Benchmark for C26H16 (P-1)

Volume. Calculations give 8.984 Å³/atom with rVV10 and 8.9 Å³/atom with r2SCAN+D3(BJ). Measurements give 9.28 Å³/atom (123 K, diffraction) and 9.36 Å³/atom (123 K, diffraction).

Band gap. Calculations give 0.51 eV with r2SCANh, 0.89 eV with SCC-DFTB+LJ (tight binding) and 0.47 eV with HSE06+D3(BJ). Experiment gives 1.4 eV (optical gap, lowest singlet exciton).